Computed values

1. tetragonal Ti2HfC3 (space group I4/mmm): MACE-MPA-0 (machine-learned potential) lowest q = 0 optical phonon frequency ν_opt (minus sign if imaginary) 172.3 cm-1
2. NbMo2 (space group Fmmm): PET-MAD-S 1.6 (machine-learned potential) (remark: without LO-TO splitting) maximum zone-center phonon frequency (no LO-TO splitting) 209 cm-1
3. tetragonal Rb2CsScF6 (space group I4/m), (110) biaxial strain, ε_∥ = +2.4%, ε_⊥ = 0: LDA average electron effective mass 0.49 m_0
4. tetragonal Sr2NbSnO6 (space group P4/mmm): r2SCAN length of lattice vector a 5.750 angstrom, c lattice constant 4.052 angstrom, D_calc 5.985 g cm⁻³, average nearest-neighbor distance 2.197 angstrom
5. ZnSn3O4 (space group P4mm), at 6 GPa: r2SCAN+rVV10 volume 14.9 Å^3/atom
6. rhombohedral ZnSiPAs (space group R3m): PBE length of lattice vector a 3.903 angstrom, c lattice constant 19.11 angstrom, D_calc 3.939 g cm⁻³, average nearest-neighbor distance 2.353 angstrom, min. As–1NN distance 2.308 angstrom, longest As bond length in the first coordination shell 2.378 angstrom
7. orthorhombic In2GaSb3 (space group Imm2), -4.5% [010] uniaxial strain: r2SCAN volume 32.3 Å^3/atom
8. tetragonal Na2Au (space group I4/mcm): r2SCAN volume 24.9 Å^3/atom [experiment: volume 25.31 Å³/atom (diffraction)]